Ru5Cu in P-62m, fixed Ru5Pt cell / HSE06 / DOS within ~0.2 eV of EF: 0.681 states/eV per atom
B2S2O9 in C2 / PBEsol (remark: doubtful: it includes the strain energy of another functional's geometry) / ΔHf: -1.71 eV atom⁻¹
CuRh2Al4 in Cmmm / LDA / DOS within ~0.2 eV of EF: 0.379 states/eV per atom
CaMn2O8 in P-3m1 / rVV10 / ΔHf: -1.78 eV atom⁻¹
platinum monoboride in Cmcm, fixed NiB cell / PET-OMat-S (machine-learned potential) / lowest Γ-point phonon frequency excluding acoustic modes (imaginary reported as negative): 166.0 1/cm
Cd4Hg2Se4TeS in Cm / PET-MAD-S 1.6 (machine-learned potential) / volume: 29.5 A^3/atom
Ni6BiSb in Cmmm / PET-OMat-S (machine-learned potential) / volume: 13.4 A^3/atom
BaInGa3 in I-4m2, biaxially strained by +3% in the (001) plane / PET-MAD-S 1.6 (machine-learned potential) / volume: 25.1 A^3/atom
2H-vanadium disulfide in P6_3/mmc / r2SCAN+D3(BJ)+SOC / magnetization M: 0.32 Bohr magnetons per atom
RbAuSe in Cmcm / BEEF-vdW / ΔHf: -0.80 eV atom⁻¹
Ta2WSiC4 in P3m1 / MACE-MPA-0 (machine-learned potential) / volume: 12.8 A^3/atom
B2 ruthenium aluminide in Pm-3m, biaxially strained by +1% in the (110) plane / r2SCAN / bulk resistivity at room temperature: 7.2 uOhm cm [measured: unstrained RuAl (Pm-3m): resistivity = 14.3 μΩ cm (polycrystal, 300 K, van der Pauw)]
LaScIn2N4 in C2/m / PBEsol / transverse wave speed cT in a polycrystalline solid: 2.902 km s⁻¹ / θD from elastic constants: 404.3 K
VPd2Pt in P4/mmm, -2.4% (100) biaxial strain, out-of-plane dimension fixed / r2SCAN (remark: without LO-TO splitting) / highest-frequency Γ mode without LO–TO splitting: 240 1/cm
Ir4NiSi2 in R-3m, biaxially strained by +4.5% in the (0001) plane / rMGGAC / DOS within ~0.2 eV of EF: 0.596 states/eV per atom
ZnSn3O4 in Pmm2 / rVV10 / lowest Γ-point phonon frequency excluding acoustic modes (imaginary reported as negative): 63.84 1/cm